At the DFT-r2SCAN level, Ra3Se2O9 [P63/mmc] shows a magnetic moment per atom of 0.00 μB/atom.
According to optB86b-vdW, ordered Sn0.5Ge0.5S [Pmc21] has a magnetic moment per atom of 0.00 μB/atom.
At the r²SCAN+U level, KFeF3 [Cmmm] shows a magnetic moment per atom of 0.00 μB/atom.
According to DFT-r2SCAN, VCu3S4 [I-42m] has a magnetic moment per atom of 0.00 μB/atom.
At the DFT-r2SCAN level, BeZnSi2N4 [I-4] shows a magnetic moment per atom of 0.00 μB/atom.
According to r²SCANh, Nb12Bi3BO36 [Cm] has a magnetic moment per atom of 0.00 μB/atom.
According to r²SCAN+D4, GeNb2Te4 [P21/c] has a magnetic moment per atom of 0.00 μB/atom.
According to DFT-r2SCAN, GaAg3La4 [Pmm2] (remark: the magnetic order is undecided) has a magnetic moment per atom of 0.17 μB/atom.
According to DFT-r2SCAN, Pt4U [Imma] has a magnetic moment per atom of 0.00 μB/atom.
According to DFT-r2SCAN, AlY4N3 [P63/mmc] has a magnetic moment per atom of 0.00 μB/atom.
At the DFT-r2SCAN level, MnCs2S2 [Ibam] shows a magnetic moment per atom of 0.00 μB/atom.
According to DFT-PBEsol, CdMg16Sr7P16 [P-3m1] has a magnetic moment per atom of 0.00 μB/atom.
According to DFT-r2SCAN, Au3Zr [Pmmn] has a magnetic moment per atom of 0.00 μB/atom.
At the r²SCAN+U level, TiMnLu2O6 [P21/c] shows a magnetic moment per atom of 0.00 μB/atom.
According to DFT-r2SCAN, Cr7Mg16AsN24 [Pm] (remark: the magnetic order is undecided) has a magnetic moment per atom of 0.15 μB/atom.
According to r²SCAN+rVV10, CuYPbS3 [Pnma] has a magnetic moment per atom of 0.00 μB/atom.
At the r²SCAN+rVV10 level, Bi4KCs4 [C2/m] shows a magnetic moment per atom of 0.00 μB/atom.
At the r²SCAN+rVV10 level, CeAsO3 [P21/c] (remark: the magnetic order is undecided) shows a magnetic moment per atom of 0.20 μB/atom.
According to DFT-r2SCAN, ZnNa2Ge2S6 [Cc] has a magnetic moment per atom of 0.00 μB/atom.
At the r²SCAN+rVV10 level, Hf4ScN5 [R-3m] shows a magnetic moment per atom of 0.00 μB/atom.
At the r²SCAN+U level, PdFe15Rb16F48 [Fmmm] shows a magnetic moment per atom of 0.03 μB/atom.
According to r²SCAN+U, Mn7LaBa16O32 [C2/m] (remark: the magnetic order is undecided) has a magnetic moment per atom of 0.00 μB/atom.
At the DFT-r2SCAN level, La12Y11AlO24(O2)12 [Cm] shows a magnetic moment per atom of 0.00 μB/atom.
According to DFT-HSE06, Bi2Ca3Ge3O12 [Ia-3d] has a magnetic moment per atom of 0.00 μB/atom.
According to r²SCAN+rVV10, Bi4Sc5Se [I4/mmm] has a magnetic moment per atom of 0.00 μB/atom.
According to r²SCANh, TlGa31O48 [P1] has a magnetic moment per atom of 0.00 μB/atom.
At the r²SCAN+U level, Cr4Sn3GeP8O32 [Cm] shows a magnetic moment per atom of 0.00 μB/atom.
At the DFT-r2SCAN level, Rb2Se2 [P-62m] shows a magnetic moment per atom of 0.00 μB/atom.
According to r²SCAN+rVV10, Te2O3F2 [P-1] has a magnetic moment per atom of 0.00 μB/atom.
Measurements on GdF3 (Pnma) find a saturation moment per atom of 1.75 μB (powder, 2 K, VSM magnetometry). At the DFT-r2SCAN level, GdF3 [Fm-3m] (remark: the magnetic order is undecided) shows a magnetic moment per atom of 1.75 μB/atom.
According to r²SCAN+rVV10, CdIr3La6 [P21/m] has a magnetic moment per atom of 0.00 μB/atom.
At the r²SCAN+rVV10 level, Sn2ZrS4 [Pbam] shows a magnetic moment per atom of 0.00 μB/atom.